According to HSEsol+SOC, LaPb [Pm-3m, no. 221] has a calculated band gap of 0.00 eV.

When NbSe2 (P63/mmc) is measured, the band gap is 0 eV (a metal, no gap). At the LAK level, 1T-NbSe2 [P-3m1, no. 164] shows a calculated band gap of 0.00 eV.

At the HSE06 level, AgScSe2 [R-3m, no. 166] shows a calculated band gap of 1.95 eV.

At the PBEsol+DMFT level, CuRh [Pm-3m, no. 221] shows a calculated band gap of 0.00 eV.

At the HSE06 level, CdMgTe2 [Pmn21, no. 31] shows a calculated band gap of 2.29 eV.

According to r2SCAN, FeNi2PdPt4 [Pm, no. 6] has a calculated band gap of 0.00 eV.

When O3W (P21/c) is measured, the band gap is 2.7 eV (n-type). At the LDA level, ReO3-type O3W shows a calculated band gap of 0.55 eV.

According to SCAN+rVV10, Pt2Se10Sn2Ta [C2/m, no. 12] has a calculated band gap of 0.00 eV.